Task: estimate the r2SCAN+U result for Nd$_4$Cu$_5$O$_{11}$ (C2/m).
Answer: bulk modulus 132 GPa

Task: estimate the r²SCAN result for Ir$_2$MnSn (P4/mmm).
Answer: bulk modulus 213 GPa

Task: estimate the r²SCAN result for Mg$_{15}$Ni$_7$Al$_8$O$_{15}$ (P4/mmm).
Answer: bulk modulus 165 GPa

Task: estimate the r²SCAN result for ScFe$_4$Ga$_8$ (I4/mmm).
Answer: bulk modulus 107 GPa

Q: What does r2SCAN+rVV10 give for PO$_2$ (Pnma)?
A: The bulk modulus is 48 GPa.

Q: What does r²SCAN give for Zr3N4 (C2/m)?
A: The bulk modulus is 193 GPa.
Experiment gives Zr3N4 (I-43d) a bulk modulus of 217 GPa (give or take 20, corrected for porosity, by picosecond laser ultrasonics, on a porous, oxygen-bearing polycrystal).

Q: What does r²SCAN give for CoPdZn$_2$ (I4/mmm)?
A: The bulk modulus is 147 GPa.

Task: estimate the r²SCAN result for V4Mn (I4/m).
Answer: bulk modulus 184 GPa

Q: What does r²SCAN give for Fe2NiCu (P4/mmm)?
A: The bulk modulus is 182 GPa.

Q: What does r2SCAN+U+rVV10 give for Fe$_9$O$_{11}$(OH)$_4$Br (P1)?
A: The bulk modulus is 64 GPa.

Task: estimate the r2SCAN+rVV10 result for AgHg2InSe4 (I-42m).
Answer: bulk modulus 51 GPa

Q: What does r²SCAN give for BaSe3 (P-421m)?
A: The bulk modulus is 33 GPa.

Q: What does r²SCAN give for HgTeO$_2$F$_2$ (Cmcm)?
A: The bulk modulus is 40 GPa.

Task: estimate the r²SCAN result for PdTe2 (Pa-3).
Answer: bulk modulus 77 GPa
Measurements on PdTe2 (trigonal layered CdI2-type, P-3m1) find a bulk modulus of 62.9 GPa (powder, 300 K, high-pressure XRD).

Q: What does r²SCAN give for MgBe3SiP4 (P63mc)?
A: The bulk modulus is 96 GPa.

Task: estimate the r2SCAN+rVV10 result for YCuTeS (P3m1).
Answer: bulk modulus 70 GPa

Task: estimate the r²SCAN result for Y5Co22Al3 (Cmmm).
Answer: bulk modulus 137 GPa

Q: What does r²SCAN give for NbVAsP (P2$_1$/m)?
A: The bulk modulus is 126 GPa.

Task: estimate the r²SCAN result for TiMn$_2$C (I4/mmm).
Answer: bulk modulus 127 GPa

Task: estimate the r²SCAN result for Mn$_5$Ni$_5$Ga$_2$ (Amm2).
Answer: bulk modulus 134 GPa

Task: estimate the r2SCAN+U result for NiAl3O5 (Pmmm).
Answer: bulk modulus 180 GPa

Task: estimate the r2SCAN+rVV10 result for Pb$_3$Sn$_2$GeTe$_6$ (P$\bar{3}$m1).
Answer: bulk modulus 47 GPa

Q: What does r2SCAN+U give for orthorhombic SrCuO$_2$?
A: The bulk modulus is 101 GPa.

Q: What does r2SCAN+rVV10 give for LiCaB$_3$As (I4/mmm)?
A: The bulk modulus is 85 GPa.